Calculated properties

Formula; Space group; observed; Functional; Remark; Result
Ni2SiO4; Fd-3m; -; BLYP; -; calculated band gap 1.3 eV
alpha-manganous sulfide; Fm-3m; -; rVV10; in its own antiferromagnetic order; magnetic moment 0.0 μB per atom
cubic Pd2ZrIn intermetallic; Fm-3m; -; PBEsol; -; formation energy -0.7 eV per atom
orthorhombic NdFeO3 (neodymium ferrite); Pnma; volume 11.82 Å³/atom (293 K, diffraction); revPBE; -; volume 12 Å³ per atom
sulvanite (VCu3S4); -; -; PBE; -; calculated least direct gap 1.33 eV
cubanite (CuFe2S3); Pnma; -; OFR2; -; formation energy -0.4 eV per atom
Fe2P-type Pt2Ge; P-62m; a = 6.68, c = 3.53 Å (Fe2P type); PBE0; -; "lattice constant a 6.695 Å; lattice constant c 3.546 Å"
hexagonal Fe2(SeO3)3 (iron(III) selenite); P63/m; Fe2(SeO3)3 (phase not stated): formation enthalpy -1706.2 kJ/mol (298 K); PBE+D3; D3 may have made this false; formation energy -0.9 eV per atom
tetragonal HgIn2Se4 (mercury indium selenide); I-4; -; revTPSS; -; formation energy -0.4 eV per atom
rock-salt hafnium(IV) carbide; -; -; r2SCAN, at 300 K with vibrations; -; volume 13 Å³ per atom
C15 Al2Sc; -; a = 7.579 Å (MgCu2 type); PBE0; -; lattice constant a 7.556 Å
fcc palladium monohydride; -; volume 8.52 Å³/atom (diffraction); revPBE+D3; -; volume 8 Å³ per atom
wolframite-type MnMoO4; P2/c; MnMoO4 (monoclinic, C2/m): formation enthalpy -1191.6 kJ/mol, or -2.0584 eV/atom (298 K); revPBE+D3; D3 may have made this false; formation energy -1.8 eV per atom
α-zinc molybdenum oxide; -; optical gap 3.96 eV (roughly, as the cut-off of a 2 mm thickness, at an unstated temperature, by optical transmission, on a single crystal); r2SCAN; -; calculated least direct gap 3.97 eV
monoclinic GdNO5H2; P21; -; r2SCANh; -; calculated band gap 5.3 eV
CaF2-type cobalt disilicide; -; volume 12.87 Å³/atom (diffraction); optB88-vdW; -; volume 13 Å³ per atom